LiHSe [Cc], under uniaxial strain of +0.8% in the [001] direction by HSE06 => volume 18 Å³/atom
ordered RbGaSi0.5Ge0.5 [P-6m2, No. 187] by PBEsol => volume 29 Å³/atom
Al$_{7}$NP$_{3}$As$_{3}$ [R3m] by GFN1-xTB (tight binding) => volume 20 Å³/atom
WOF$_{4}$ [I4] by vdW-DF2 => volume 14 Å³/atom; vs experiment: WOF4 (C2/m): volume = 14.86 Å³/atom (diffraction)
ordered Ga$_{0.75}$Al$_{0.25}$P [R3m] by PBE0 => volume 20 Å³/atom
ordered TiSi$_{0.25}$Ge$_{0.75}$ [Cm] by LDA => volume 15 Å³/atom
wurtzite MgTe by PBEsol => volume 33 Å³/atom; vs experiment: volume = 33.00 Å³/atom (diffraction)
In$_{2}$Te [C2/m], biaxial ε$_{∥}$ = -4.5%, (001) plane by HSE06 => volume 31 Å³/atom
KInSTe [Cc] by HSE06 => volume 35 Å³/atom
ordered Ge$_{0.5}$Si$_{0.5}$C [P$\bar{4}$m2], biaxial ε$_{∥}$ = +3%, (001) plane by PBEsol => volume 11 Å³/atom
GaO [I4/mmm] by PBEsol => volume 14 Å³/atom
Ti$_{3}$O [R$\bar{3}$c] by HISS => volume 13 Å³/atom; vs experiment: Ti3O (P-31c): volume = 13.72 Å³/atom (diffraction)
NaTlAg2Te2 [P-3m1] by PET-OMAD-S (machine-learned potential) => volume 27 Å³/atom
Cu2InAlSe4 [I-42m] by SCAN => volume 23 Å³/atom
In$_{2}$CoNiSb$_{2}$ [R3m] by r2SCAN+rVV10 => volume 19 Å³/atom
ordered Mg$_{0.8}$Zn$_{0.2}$Se [R3m], at 6 gigapascals by BLYP => volume 24 Å³/atom
Mg3CdSSeTe2 [Cm] by HSE06 => volume 29 Å³/atom
CaPd$_{3}$Au$_{2}$ [Cmmm] by r2SCAN => volume 19 Å³/atom
CdZn$_{2}$Se$_{2}$Te [P3m1] by PBEsol => volume 26 Å³/atom
BeZnCd$_{4}$S$_{6}$ [Cm] by r2SCAN => volume 22 Å³/atom
Ti$_{2}$AlC [R$\bar{3}$m] by PET-OMat-S (machine-learned potential) => volume 14 Å³/atom
In$_{2}$Te$_{3}$ [I4$_{1}$md] by r2SCAN => volume 42 Å³/atom; vs experiment: In2Te3 (F-43m): volume = 35.18 Å³/atom (diffraction)
PtNiSi [P3m1] by MACE-MPA-0 (machine-learned potential) => volume 14 Å³/atom
Hf$_{2}$Ta$_{2}$C$_{3}$N [Pmmm] by BEEF-vdW => volume 12 Å³/atom
1T-TiTe2 [P-3m1] by HSE06+D3(BJ) => volume 24 Å³/atom; vs experiment: volume = 26.76 Å³/atom (diffraction)
LuOF [Pnma] by LDA => volume 12 Å³/atom
LaGeN$_{2}$F [Cmcm] by HSE06 => volume 16 Å³/atom
orthorhombic tridymite (SiO$_{2}$) [C222$_{1}$] by Tersoff (force field) => volume 16 Å³/atom; vs experiment: volume = 15.08 Å³/atom (diffraction)
cubic BAs [F-43m], +1.5% uniaxial strain along [001] by PET-MAD-S 1.6 (machine-learned potential) => volume 14 Å³/atom; vs experiment: unstrained BAs (F-43m): volume = 13.63 Å³/atom (diffraction)
AlB$_{7}$N$_{8}$ [P3m1] by r2SCAN => volume 6 Å³/atom
In$_{2}$Sn [C2/m] by PET-MAD-S 1.6 (machine-learned potential) => volume 27 Å³/atom
TaWNb [Amm2] by r2SCAN+SOC => volume 17 Å³/atom